crystal & symmetry & case & experimental value & method & remark & result \\
\hline
URuGa5 & P4/mmm & - & - & DFT-LDA & not the ground state; doubtful & ΔE$_{f}$ -0.3 eV per atom \\
PtAu2InBi & P3m1 & - & - & DFT (PBEsol) & - & mean atomic volume 24 A^3/atom \\
Ta$_{7}$In & Cmmm & at a pressure of 3 GPa & - & DFT (PBEsol) & - & near-Fermi-level density of states (DOS, window half-width ≈ 0.2 eV) 0.760 states/eV per atom \\
Y$_{4}$GaScN$_{6}$ & C2/m & - & - & DFT (PBEsol) & - & m$_{e}$* 0.25 m0 \\
In$_{2}$Te$_{3}$ & Cmc2$_{1}$ & under biaxial strain of -0.5% in the (001) plane & unstrained In2Te3 (F-43m): volume = 35.18 Å³/atom (diffraction) & HSE06+D3 & - & mean atomic volume 34 A^3/atom \\
Pb$_{3}$Cd$_{2}$S$_{3}$Te$_{2}$ & R3m & - & - & PET-MAD-S 1.6 (machine-learned potential) & - & elastic constant C$_{44}$ 24.97 GPa; Poisson's ratio (Hill) 0.344; longitudinal sound speed in the polycrystalline material 3.259 km/s; aggregate shear-wave velocity V$_{S}$ 1.587 km/s; elastic-constant Debye temperature T$_{D}$ 176.8 K \\
Ag$_{2}$GeO$_{3}$ & Cc & - & - & r2SCAN meta-GGA & doubtful & reciprocal of the direction-averaged inverse hole effective mass 3.071 m0 \\
Mn$_{16}$GaGe & C2/m & - & - & HSEsol & - & mean atomic volume 10 A^3/atom \\
MgBePb$_{4}$S$_{6}$ & Cm & - & - & DFT (PBEsol) & - & m$_{e}$* 0.29 m0 \\
Cu3Au-type Pd$_{3}$Sn & - & - & - & DFT-LDA & - & VRH shear modulus G 69.89 GPa; Young's modulus (Voigt–Reuss–Hill average) 187.2 GPa; elastic constant C$_{11}$ 264.2 GPa; elastic constant C$_{12}$ 159.6 GPa; elastic constant C$_{44}$ 84.80 GPa; Poisson's ratio (Hill) 0.340 \\
wurtzite ZnPo & - & under biaxial strain of +2% in the (0001) plane & - & r2SCAN meta-GGA & - & strain energy 6.744 meV per atom; half-trace of the in-plane stress tensor (compression negative) 1.633 GPa \\
ScPt6Zn & P4/mmm & - & - & WC & - & near-Fermi-level density of states (DOS, window half-width ≈ 0.2 eV) 0.750 states/eV per atom \\